{"formula": "monoclinic Sb2SO6", "sg": "C2/c, No. 15", "case": "-1.5% biaxial strain in the (010) plane", "xc": "r2SCAN meta-GGA", "lowest optical phonon at the zone centre (negative if imaginary) [cm⁻¹]": 48.76, "mean electronic relative permittivity": 3.955, "long-wavelength refractive index (mean over directions)": 1.989}
{"formula": "monoclinic CsI2", "sg": "C2/m, No. 12", "case": "+4.5% shear strain between [010] and [100]", "xc": "DFT (PBEsol)", "energy relative to the unstrained cell [meV/atom]": 0.783, "shear stress [GPa]": 0.108}
{"formula": "trigonal TiPtS2Se2", "sg": "P-3m1, No. 164", "case": "at 4.5 GPa", "xc": "HSE06+D3(BJ)", "lowest optical phonon at the zone centre (negative if imaginary) [cm⁻¹]": 60.70}
{"formula": "LaAu2Zn2", "sg": "I4/mmm", "case": "+0.5% uniaxial strain along [001]", "xc": "vdW-DF-cx", "volume [Å³ per atom]": 20.5}
{"formula": "cubic NbRhCo4", "sg": "F-43m, No. 216", "xc": "r2SCAN+rVV10", "formation energy [eV per atom]": -0.17}
{"formula": "Ta4NiAl", "sg": "I422", "xc": "DFT (PBEsol)", "resistivity times mean free path, ρλ (in the basal plane) [10⁻¹⁶ Ω m²]": 11.66, "resistivity times mean free path, ρλ (along c) [10⁻¹⁶ Ω m²]": 10.97, "Poisson's ratio (Hill average)": 0.378, "longitudinal speed of sound in a polycrystal [km/s]": 4.468, "transverse speed of sound in a polycrystal [km/s]": 1.978, "elastic Debye temperature [K]": 263.8}
{"formula": "tetragonal CoPt2Pd", "sg": "P4/mmm, No. 123", "xc": "r2SCAN meta-GGA", "lattice constant a [Å]": 2.714, "lattice constant c [Å]": 7.718, "density [g/cm³]": 16.22, "mean distance to the nearest neighbour [Å]": 2.646}
{"formula": "Mn2FeCoHfZrSi4", "sg": "P2", "xc": "HSE06 hybrid DFT", "remark": "doubtful", "volume [Å³ per atom]": 14.8}
{"formula": "orthorhombic CoPtCu", "sg": "Imm2, No. 44", "xc": "PET-OMat-S (machine-learned potential)", "formation energy [eV per atom]": -0.04}
{"formula": "monoclinic WNb3Si3Ge", "sg": "Pm, No. 6", "xc": "HSE06 hybrid DFT", "density of states within about 0.2 eV of the Fermi level [states/eV per atom]": 0.362}
{"formula": "tetragonal YPdCdGe2", "sg": "I-4m2, No. 119", "xc": "HSE06 hybrid DFT", "lowest optical phonon at the zone centre (negative if imaginary) [cm⁻¹]": 73.70}
{"formula": "chalcopyrite zinc germanium arsenide", "sg": "I-42d, No. 122", "xc": "HSE06 hybrid DFT", "volume [Å³ per atom]": 22.8, "measured": "volume = 22.40 Å³/atom (diffraction)"}
{"formula": "NbGa", "sg": "Cmcm", "xc": "DFT (PBEsol)", "remark": "doubtful: the average over energy may be far from the value at the Fermi level itself, and can even change the other way", "density of states within about 0.2 eV of the Fermi level [states/eV per atom]": 0.267}
{"formula": "tetragonal AgCuPS4", "sg": "I-4, No. 82", "case": "-4.5% biaxial strain in the (001) plane", "xc": "AM05", "density of states within about 0.2 eV of the Fermi level [states/eV per atom]": 0.909}
{"formula": "tetragonal Ir2ZnGe", "sg": "P4/mmm, No. 123", "xc": "HISS+SOC", "remark": "doubtful", "mean Fermi velocity [10⁵ m/s]": 3.217}
{"formula": "Pb4GeTe5", "sg": "Immm", "xc": "DFT (PBEsol)", "lowest optical phonon at the zone centre (negative if imaginary) [cm⁻¹]": -88.64}